Simulation summary

Calculations on orthorhombic barium indate (-1% uniaxial strain along [010]) with SevenNet-0+D3(BJ) (machine-learned potential) yield an atomic volume of 17 Å^3/atom. In the lab, unstrained Ba2In2O5 (Ima2) shows a volume of 16.97 Å³/atom (diffraction). With DFT-r2SCAN, we obtain for BiBa2SbO2Te3 in Cm a density of 6.201 g/cm³, a mean distance to the closest neighbouring atom of 2.530 Å, an a of 14.61 Å, a cell length b of 4.379 Å, a cell parameter along the c axis of 10.09 Å and a conventional unit cell angle β of 122.2 deg. With DFT-HSE06, we obtain for chromium manganese selenide (CrMnSe4) in C2/m a calculated band-gap energy of 0.0 eV. With DFT-r2SCAN, we obtain for Zn2Sb2O7 in C2/m (remark: doubtful: the cell may not be fully relaxed) a calculated minimum vertical band gap of 2.451 eV. With SevenNet-0 (machine-learned potential), we obtain for Sc4BiSe3 in Cmmm a configurational energy (I4/mmm ordering taken as zero) of -50.97 meV per atom. With DFT-r2SCAN, we obtain for FeCo4Pt in F-43m an enthalpy of formation of -0.1 eV/atom. Calculations on nickel trialuminide in Pmmm (-0.8% biaxial strain in the (010) plane) with PET-OMAD-S (machine-learned potential) yield an E_strained − E_unstrained of 1.143 meV per atom and a ⟨σ_∥⟩ (tension positive) of -1.669 GPa. Calculations on intermetallic NiCo6Al in P4/mmm with DFT-PBEsol yield an average DOS within approximately ±0.2 eV of the Fermi level of 1.365 states/eV per atom, a spin polarization near the Fermi level of -68.15 %, an isotropic shear modulus μ (Hill approximation) of 84.81 GPa, a Hill-averaged Young's modulus of 225.1 GPa, a C11 of 276.4 GPa and a C12 of 196.6 GPa. With r²SCAN+D3(BJ), we obtain for C16H6Cl2N4 in P2_1/c (at 4 GPa) an a of 3.413 Å, a cell length b of 18.24 Å, a cell parameter along the c axis of 8.814 Å, a density of 2.045 g/cm³, a mean distance to the closest neighbouring atom of 1.250 Å and a shortest bond length from H to its first coordination sphere of 1.078 Å. With non-SCC DFTB+LJ (tight binding), we obtain for C9H5N in P-1 (+1.5% biaxial strain in the (001) plane, other dimensions held) (remark: doubtful: a control may not isolate what it is meant to, or may not be quite as described) a calculated band-gap energy of 4.0 eV. With rVV10, we obtain for C3H3ClN2O3 in P2_1/m an atomic volume of 11 Å^3/atom. With sX-LDA, we obtain for Al2NP in R3m (-0.8% biaxial strain in the (10-10) plane) a calculated band-gap energy of 0.0 eV.